First-principles data

Within DFT-PBEsol, ordered AuCd0.5Zn0.5 (P4/mmm, No. 123) is found to have a lowest zone-center optical phonon frequency (negative if imaginary) of 59.97 1/cm. ZrV2C (Cmcm, No. 63) was studied in DFT-r2SCAN, where its resistivity ρ at 300 K equals 43 uOhm cm. CsGaS2 (C2) (on the lattice of CsGaSe2) was studied in DFT-PBEsol (remark: without LO-TO splitting), where its maximum zone-center phonon frequency (no LO-TO splitting) equals 372 1/cm. Within DFT-PBEsol, Ca3AgMg2 (P4/mmm, No. 123) is found to have a lowest zone-center optical phonon frequency (negative if imaginary) of 65.78 1/cm, a ρ_ph(300 K) in the ab plane of 12.86 uOhm cm, a phonon-limited electrical resistivity ρ_c at 300 K of 14.50 uOhm cm, a λ_e-ph of 0.290 and an electronic mean free path at T = 300 K of 9.674 nm. AuIn (P63/mmc) was studied in DFT-HSE06, where its theoretical energy gap equals 0.0 eV. As measured, AuIn (phase not stated) has a band gap of 0 eV (a metal, no gap). Within MACE-MPA-0 (machine-learned potential), Sc3HfZn4 (P4/mmm, No. 123) is found to have an elastic constant C44 of 70.51 GPa, a Poisson's ratio (Hill) of 0.244, a longitudinal sound velocity v_l (polycrystalline) of 4.435 km/s, a polycrystalline shear wave velocity of 2.582 km/s and a Debye temperature Θ_D from the average sound velocity of 323.1 K. Cr5Al4Si (P4/mmm, No. 123) was studied in DFT-r2SCAN, where its elastic constant C13 equals 101.7 GPa, its elastic constant C33 equals 222.5 GPa, its elastic constant C44 equals 61.42 GPa, its maximum local spin moment equals 2.805 Bohr magnetons, its Poisson's ratio (Hill) equals 0.298 and its longitudinal sound velocity v_l (polycrystalline) equals 6.806 km/s. Within DFT-r2SCAN, LaScCuSi2 (I-4m2, No. 119) is found to have a mean atomic volume of 20 Å^3/atom. Within PET-MAD-S 1.6+D3(BJ) (machine-learned potential), Ca3MgPSbI2 (Pm, No. 6) is found to have a G_VRH of 20.23 GPa, a modulus of elasticity (Hill average) of 49.78 GPa, a Poisson's ratio (Hill) of 0.230, a longitudinal sound velocity v_l (polycrystalline) of 3.933 km/s, a polycrystalline shear wave velocity of 2.328 km/s and a Debye temperature Θ_D from the average sound velocity of 245.3 K. TiPtSi (F-43m, No. 216) ((001) biaxial strain, ε = +0.5%) was studied in DFT-HSE06, where its theoretical energy gap equals 1.6 eV. CaYPt2 (P4/mmm, No. 123) was studied in DFT-HSE06, where its Debye temperature Θ_D from the average sound velocity equals 226.6 K. Within r²SCAN+SOC, Fe3In (Pm-3m, No. 221) is found to have a net spin moment of 1.9 μB/atom. BaCa2Mg (Fm-3m, No. 225) was studied in DFT-PBEsol, where its incompressibility equals 18 GPa. Within MACE-MPA-0 (machine-learned potential), Ni3PdZn4As4 (P-43m, No. 215) is found to have a G_VRH of 24.82 GPa, a modulus of elasticity (Hill average) of 69.13 GPa, an ω_max(Γ) of the simulation cell of 197.2 1/cm, a mixing enthalpy with respect to F-43m NiZnAs and F-43m PdZnAs of -4.262 meV/atom, a Poisson's ratio (Hill) of 0.393 and a longitudinal sound velocity v_l (polycrystalline) of 4.401 km/s. Within DFT-r2SCAN, BeZnSeTe (Pmm2, No. 25) (+2.4% strain applied along the [001] axis) is found to have a d_max from Te to its first coordination shell of 2.606 Å and a ⟨ε_⊥⟩ of -0.766 %. Within DFT-PBEsol, CuHg2GaS4 (I-42m, No. 121) is found to have a mean atomic volume of 22 Å^3/atom. Within DFT-PBEsol, NbIr5Al4 (P4/mmm, No. 123) is found to have an incompressibility of 256 GPa. Ti2Sn (P63/mmc) (-3% biaxial strain in the (0001) plane) was studied in DFT-r2SCAN, where its lowest zone-center optical phonon frequency (negative if imaginary) equals 31.50 1/cm. CdSnTeO6 (P312, No. 149) (in the CdGeTeO6 lattice) was studied in BEEF-vdW (remark: without LO-TO splitting), where its maximum zone-center phonon frequency (no LO-TO splitting) equals 687 1/cm. Rb3NaAuICl2 (Pm, No. 6) was studied in DFT-PBEsol, where its mean atomic volume equals 36 Å^3/atom. Within DFT-PBEsol, La3Zn2Sn (P4/mmm) is found to have a lowest zone-center optical phonon frequency (negative if imaginary) of 55.78 1/cm. RuSn (Pm-3m) (on the lattice of RuAl) was studied in DFT-r2SCAN, where its average nearest-neighbor distance equals 2.583 Å and its average of the 8 shortest interatomic distances from the Sn site equals 2.583 Å. Within DFT-r2SCAN, Ba3SrH6Br2 (Cm) is found to have an average electronic part of the relative permittivity of 3.933 and a mean long-wavelength refractive index of 1.983. Sr5MgS6 (C2/m, No. 12) (-1.2% strain applied along the [010] axis) was studied in DFT-PBEsol (remark: without LO-TO splitting), where its maximum zone-center phonon frequency (no LO-TO splitting) equals 262 1/cm. Within DFT-PBEsol, Zr3Mg (Pmmm, No. 47) (in the Zr3Zn lattice) (remark: without LO-TO splitting) is found to have a maximum zone-center phonon frequency (no LO-TO splitting) of 303 1/cm. half-Heusler TaIrGe was studied in mTASK, where its harmonic mean of the directional hole effective masses equals 0.607 m₀. Nb2NiAl3 (R-3m, No. 166) was studied in PET-OMat-S (machine-learned potential), where its ω_max(Γ) of the simulation cell equals 517.4 1/cm. Within DFT (LDA), Ba4O3 (P-43m) is found to have a mean atomic volume of 30 Å^3/atom. Within r²SCAN+D3(BJ)-ATM, Li2O (Pnma, No. 62) (remark: without LO-TO splitting) is found to have a maximum zone-center phonon frequency (no LO-TO splitting) of 698 1/cm. In the lab, Li2O (antifluorite, Fm-3m) shows a highest zone-centre phonon of 520 cm⁻¹ (powder, Raman spectroscopy). Within DFT-HSE06, NbAu4 (I4/m, No. 87) (-1.6% strain applied along the [001] axis) is found to have a mean density of states in a window of roughly ±0.2 eV centred on E_F of 0.648 states/eV per atom, an E(ε) − E(0) of 1.677 meV/atom and a uniaxial stress σ (positive in tension) of -1.716 GPa. Within SG4, Ti3SbGa2N2 (P3m1, No. 156) is found to have a mean atomic volume of 15 Å^3/atom. Li3LaP2 (P-3m1, No. 164) was studied in r²SCANh, where its theoretical energy gap equals 1.2 eV.